formula; space group; case; experiment; theory; result
Y4GaSe3; #63; -; -; r2SCAN meta-GGA; net moment 0.00 μB/atom
antifluorite Rh2P; -; -; volume = 13.90 Å³/atom (diffraction); r2SCAN meta-GGA; volume 13.9 Å³/atom
FrMgF3; Pm-3m; -; -; HSE06 hybrid DFT; energy of formation -3.19 eV/atom
TaAlSi; #63; -; -; DFT (PBEsol); bulk modulus 165 GPa
Nb4CN2; #65; spin-orbit: if heavy; -; isotropic Eliashberg theory in r²SCAN; superconducting temperature by isotropic Eliashberg theory 8.8 K
Mg3Mo5Rh4; #123; -; -; r2SCAN meta-GGA; "shear modulus 84 GPa; Young's modulus 216 GPa"
InGaS2; R3m; -; -; HSE06 hybrid DFT; "calculated least direct gap 1.94 eV; calculated band gap with spin-orbit coupling 1.94 eV"
CdTeO3; #62; temperature: 300; -; Boltzmann equation in PET-MAD, on a structure that the potential relaxed and DFT didn't; "share of the lattice thermal conductivity that is tunnelling between modes at 300 K by the Boltzmann equation in a learned potential 54.05 %; share of the heat-carrying phonons' scattering that is by four-phonon collisions at 300 K by the Boltzmann equation in a learned potential 19.4 %; free path beyond which half of the heat is carried at 300 K by the Boltzmann equation in a learned potential 4.1 nm; lattice thermal conductivity along a at 300 K by the Boltzmann equation in a learned potential 1.01 W/(m K); lattice thermal conductivity along b at 300 K by the Boltzmann equation in a learned potential 0.78 W/(m K); lattice thermal conductivity along c at 300 K by the Boltzmann equation in a learned potential 0.70 W/(m K)"
Ti2PoO6; Pnma; (201) surface; -; r2SCAN meta-GGA; surface energy 0.83 J/m2
AgCu2PSe4(001); #121; -; -; r2SCAN meta-GGA; ionization energy 5.04 eV
CuSbTe2; C2/m; -; -; AMSET without the carriers' screening of phonons (r²SCAN's bands fitted to HSE06's, with spin-orbit coupling); "mobility of holes at 600 K by AMSET 43 cm²/(V s); peak power factor with holes at 600 K by AMSET 22.8 μW/(cm K²); Seebeck coefficient with 10¹⁹ holes per cm³ at 600 K by AMSET 378 μV/K; peak figure of merit with holes at 600 K for an assumed lattice 0.97; mobility of holes at 600 K by AMSET along the second-best axis 46 cm²/(V s); rate at which polar phonons scatter holes in the pure crystal at 600 K 92.6 per ps"
Ti2Tc2C3(31-1); #12; -; -; r2SCAN meta-GGA; surface energy 1.78 J/m2
AlNbO3; #29; -; -; r2SCAN meta-GGA; "density 5.08 g/cm³; cohesive energy 6.61 eV/atom"
Cs4ICl; #166; -; -; vdW-DF3-opt2; net moment 0.00 μB/atom
TaGeSi; #107; -; -; r2SCAN meta-GGA; bulk modulus 175 GPa
In2O3; #14; no spin; In2O3 (R-3c): volume = 12.61 Å³/atom (diffraction); r2SCAN meta-GGA; volume 13.2 Å³/atom
Lu2ZnS4; Fd-3m; -; -; G₀W₀@r²SCAN, before the exciton; calculated band gap by G0W0, before the exciton 2.15 eV
Li2CuAlSi2; #115; spin-orbit: if heavy; -; r2SCAN meta-GGA; "logarithmic mean energy of the phonons that couple in r2SCAN, with any correction for spin-orbit coupling 21.6 meV; London penetration depth without defects in r2SCAN, with any correction for spin-orbit coupling 41 nm; coherence length without defects in r2SCAN, with any correction for spin-orbit coupling 7483 nm; product of λ and the phonons' mean square energy in r2SCAN, with any correction for spin-orbit coupling 291 meV²"
alpha-PbO2-type MgH2; -; -; -; r2SCAN meta-GGA; "lattice thermal conductivity in its best direction at 300 K by the Boltzmann equation in r2SCAN 23.32 W/(m K); rise in the lattice thermal conductivity in r2SCAN at 300 K with one isotope of each element 11.8 %"
BaSr3Mn4O12; #229; -; -; r²SCAN+U; net moment 0.00 μB/atom
Sr4HfSb4; #218; -; -; r²SCAN+rVV10; "density 5.12 g/cm³; energy above competing phases 18 meV/atom; cohesive energy 3.96 eV/atom"
TaON; #61; gap: HSE06; -; Meep, on r²SCAN with the gap of HSE06; "mask's difference in best focus between two pitches 5.6 nm; contrast of the mask's dense lines 97.1 %"
InGa2As3; I-4m2; temperature: 300; -; Boltzmann equation in r²SCAN+rVV10; "mean lattice thermal conductivity in r2SCAN with dispersion forces at 300 K 20.0 W/(m K); lattice thermal conductivity in its worst direction at 300 K by the Boltzmann equation in r2SCAN 14.99 W/(m K); ratio of the best direction's lattice thermal conductivity to the worst's at 300 K by the Boltzmann equation in r2SCAN 1.50; mean width of the phonons, as a share of their frequency, at 300 K by the Boltzmann equation in r2SCAN 0.69 %; share of the lattice thermal conductivity that is tunnelling between modes at 300 K by the Boltzmann equation in r2SCAN 0.42 %"
ZrTaN3; #148; -; -; HSE06+D3; calculated band gap 2.65 eV